DFT-r2SCAN gives the (001) surface of W2MoSi6 [C222] (19.9 Å film) a computed energy band gap of 0.00 eV. HSEsol gives a (001) slab of β-BeO (film thickness 12.1 Å) a computed energy band gap of 7.05 eV. Experimentally, bulk BeO (wurtzite, P63mc) has a band gap of 10.6 eV. DFT-r2SCAN predicts that a (001) slab of Hf2Au [I4/mmm, No. 139] (film thickness 11.6 Å) has a computed energy band gap of 0.00 eV. DFT-PBEsol predicts that a (0001) slab of quartz (SiO2) [P3221, No. 154] (film thickness 5.4 Å) has a computed energy band gap of 3.53 eV. In experiments on bulk SiO2 (hexagonal, P3121), the band gap is 8.9 eV (direct).